First-principles data

Sc5Al3N8 in P4mm | HSE06 | cell parameter a: 4.381 Å | length of lattice vector c: 8.579 Å | crystal density: 4.213 g cm⁻³ | mean nearest-neighbor separation: 2.061 Å
AuLi4I2Cl in P2/m, monoclinic | PBEsol | θ_D from the mean sound velocity: 215.6 K
alpha-PdTi, (100) biaxial strain, ε = +1.2% | BEEF-vdW (remark: without LO-TO splitting) | maximum zone-center phonon frequency (no LO-TO splitting): 229 cm⁻¹
Zr2TaNbGe2 in Immm, -3% biaxial strain in the (001) plane | HSE06 | softest optical mode frequency at q = 0 (negative if unstable): 129.3 cm⁻¹
CuPd3 in I4/mmm, tetragonal | r2SCAN+rVV10 (remark: doubtful: the average over energy may be far from the value at the Fermi level itself, and can even change the other way) | electronic density of states near the Fermi level (within about 0.2 eV): 1.284 states/eV per atom
CuPdSrGe2 in I-4m2, tetragonal, at 12 GPa | PBEsol (remark: without LO-TO splitting) | maximum zone-center phonon frequency (no LO-TO splitting): 260 cm⁻¹
Ga2Te2S3 in C2/m, monoclinic | LDA | highest Gamma-point phonon wavenumber of the calculated cell: 332.3 cm⁻¹
CdAg2GeSe3Te in Cm, monoclinic, (010) biaxial strain, ε = +1.6% | PBEsol (remark: without LO-TO splitting) | maximum zone-center phonon frequency (no LO-TO splitting): 250 cm⁻¹
Y3ZnN in Pm-3m, cubic | TM | calculated energy gap: 0.0 eV
Al2GaN3 in I4/mmm, tetragonal, (001) biaxial strain, ε = -2.4% | ωB97X | calculated minimum vertical band gap: 10.25 eV; vs measured: Al2GaN3 (alloy, P63mc): band gap = 4.87 eV (film, optical transmittance and reflectance)
GeSH2 in Cm, monoclinic | rVV10 (remark: doubtful) | length of lattice vector c: 7.393 Å
SnSi2Ge2O9 in C2 | PBEsol (remark: doubtful) | electron effective mass m*: 2.08 m₀